## carbon on the oxygen site near the interface of a-SiO2 on a-InGaZnO4, 1.2 Å deep in a-SiO2, measured from interface 1
TASK results
remark: one site in one model; includes a wider rearrangement of the stack; an unsure charge correction; its depth differs with its charge; the same calculation in HSE06 missed its lab check
transition level above valence band of amorphous InGaZnO4 (+6/+4): 0.40 eV

## amorphous phase of In-Ga-Zn-O with 3:1:2 cation stoichiometry, O atom (bonded to 2 In and 1 Ga; 3.32 Å from the defect) at an O vacancy (charge 0; the missing O was bonded to 2 In, 1 Ga and 1 Zn; nearest metals In at 1.7 Å, Ga at 1.8 Å, In at 2.7 Å, Zn at 2.7 Å and Ga at 3.6 Å)
DFT (r2SCAN) results
remark: such values missed their lab check; a learned potential made the glass
quadrupole coupling C_Q of ¹⁷O: 4.35 MHz
field-gradient asymmetry η: 0.23

## cubic (zinc-blende) ZnS(110) with H2S adsorbed two-thirds molecularly and one-third dissociatively as SH and H, at one molecule per surface Zn site, band of the less bonded S-H stretch of hydrogen-bonded SH2 bonded to Zn (one mode per cell) at the reacting site before the step S-H* + HfCl4 → S-HfCl3* + HCl, 1.2 nm² supercell
DFT-PBEsol results
remark: not checked against measurements
infrared intensity (per cell, field normal to the surface): 4.8 km/mol

## a Ga vacancy with added 3 H near the interface of amorphous Al2O3 on amorphous InGaZnO4, 2.2 Å into the amorphous InGaZnO4 from interface 1
TASK results
remark: one site in one model; the glass itself may hold the carrier; the passivant doesn't stay bonded at the defect; the defect moves or rebonds away from this site; includes a wider rearrangement of the stack; its depth differs with its charge; the same calculation in HSE06 missed its lab check
transition level above valence band of amorphous InGaZnO4 (+2/0): 0.07 eV

## CoAl (space group Pm-3m, #221), at a constant hydrostatic pressure of 8 GPa
RPBE results
lattice constant a: 2.832 Å
experiment: CoAl (Pm-3m) at ambient pressure: a = 2.86 Å

## gaseous ErC14H19O in the saturated vapor over solid Er2(OtBu)2(C5H5)4, molecular solid, P21/c, 2 f.u. per primitive cell
r²SCAN-D4//rev-vdW-DF2 results
remark: the same calculation in rev-vdW-DF2 missed its lab check on differences between like compounds; melting and decomposition are ignored; this method overstates metal-organics' vapor pressures, on average over tenfold; a very soft mode may overstate the entropy and pressure
mole fraction (at the temperature where the vapor pressure is 1 Torr): 0.73

## stack of α-In2Se3-type Ga2Se3 (fourfold side down), α-In2Se3-type Ga2Se3 (fourfold side up) and α-In2Se3-type Ga2Se3 (fourfold side down) (bottom to top) in AbBcA BaCcB CaAbC stacking, site letters run upward through the stack, cations lowercase and anions uppercase
optB86b-vdW results
remark: not checked against measurements; sensitive to the choice of valence shells
interlayer binding energy (per interface): 19.71 meV/Å²

## amorphous phase of In-Ga-Zn-O with 5:1:6 cation stoichiometry, O atom (neighbours Zn at 2.00 Å (which has 4 O), Zn at 2.01 Å (4 O), In at 2.14 Å (6 O), In at 2.34 Å (6 O)), quenched sample no. 6, free of defects, convolved with a 1 eV broadening function, energies calibrated on the observed peak of ZnO
LAK with a full core hole on r²SCAN geometries results
remark: not checked against measurements; a learned potential made the glass
peak cross-section of the O K-edge absorption (1st of 2 peaks): 1.07 Mb
peak cross-section of the O K-edge absorption (2nd of 2 peaks): 0.96 Mb

## adsorbate-free Ru(0001), one impact of a neutral 5 eV Cl atom, incidence: normal, impact parameters: 0.77 Å (first-layer Ru) and 1.30 Å (Ru, 2.0 Å deep), slab temperature: 0 K, depth origin: topmost host atom, positive downward
r²SCAN molecular dynamics results
remark: one trajectory, not a mean
depth of the projectile (at 1.3 fs): -3.32 Å
depth of the projectile (at 11.3 fs): -2.69 Å
depth of the projectile (at 20.7 fs): -2.06 Å
depth of the projectile (at 31.6 fs): -1.46 Å
depth of the projectile (at 33.6 fs): -1.41 Å
depth of the projectile (at 48.2 fs): -1.55 Å

## zincblende SiGe (space group F-43m, #216), F_i-B_Ge, an ordered alloy, charge -1, spin 1/2, about Cs symmetry, nucleus: Ge with 4 Si at 2.40 to 2.41 Å, 3.25 Å from the atom with the most spin
hybrid DFT (HSE06) results
remark: this charge is never the stable one; probably depends on the cell's size; the isotropic part lacks core polarization
isotropic ⁷³Ge hyperfine coupling a: -22.6 MHz
axial ⁷³Ge hyperfine coupling b (A∥ = a + 2b): 0.50 MHz

## gaseous [AlF3]2, name: aluminium trifluoride dimer
binary-encounter-Bethe (BEB) theory on G0W0 levels//ωB97X-D3(BJ) results
remark: this method missed its lab check
peak total electron-impact ionization cross section: 10.5 Å²

## α-cristobalite SiO2(101) at a hydroxyl coverage of 4.9 nm⁻² (one OH per silanol Si), reaction O-Si(SiCl3)Cl2* + glycol → O-Si(SiCl3)Cl(OCH2CH2OH)* + HCl (co-reactant's ligand exchange; following O-H* + Si2Cl6 → O-Si(SiCl3)Cl2* + HCl; the grafted Si is bonded to one O of the surface; SiCl3 = trichlorosilyl), 1.63 nm² surface cell
HSE06-D3(BJ)//r²SCAN+rVV10 with a CCSD(T) cluster correction results
remark: not checked against measurements
adsorption energy before reaction (negative if bound): -0.99 eV
reaction energy (from the separated reactants to the separated products): -0.41 eV
reaction energy (from the separated reactants to the adsorbed products, before desorption): -0.86 eV
desorption energy of the gaseous product: 0.45 eV